| crystal | space group | case | lab value | functional | volume [Å³ per atom] |
|---|---|---|---|---|---|
| TiCu | P4/nmm, tetragonal | -3% biaxial strain in the (001) plane | unstrained TiCu (P4/nmm): volume 14.22 Å³/atom (diffraction) | EAM (force field) | 14.7 |